Simulation summary

## ScGe2SbSe5 [P3m1, trigonal]
rev-vdW-DF2 results
electron effective mass m*: 0.58 m0

## CaAgO2 [Cmme]
GGA-PBEsol results
near-Fermi-level density of states (DOS, window half-width ≈ 0.2 eV): 0.186 states/eV per atom

## ZrSn2PtSe8, sheet
GGA-PBEsol results
calculated band-gap energy: 0.25 eV

## KNaMg2As2 [P4mm, tetragonal]
GGA-PBEsol results
ΔE_f: -0.64 eV per atom

## LiInSeTe [I212121], +0.75% biaxial strain in the (001) plane
GGA-PBE results
a-axis length: 6.234 Å
cell length b: 6.426 Å
unit-cell parameter c: 12.19 Å
mass per unit volume: 4.464 g/cc
average distance from each atom to its closest neighbor: 2.662 Å
minimum first-shell distance around Li: 2.605 Å

## PtCuAl2 [P4mm, tetragonal]
BLYP results
ΔE_f: -0.38 eV per atom

## Tl2VCS [P-6m2], spins ferromagnetic
PW91 results
remark: doubtful
ΔE_f: 0.26 eV per atom

## yttrium tantalate [P-4m2, tetragonal]
GGA-PBEsol results
ΔE_f: -3.17 eV per atom
measured: YTaO4 (M' monoclinic, P2/c): formation enthalpy = -2067 kJ/mol (powder, 298 K, oxide melt solution calorimetry with literature oxide enthalpies)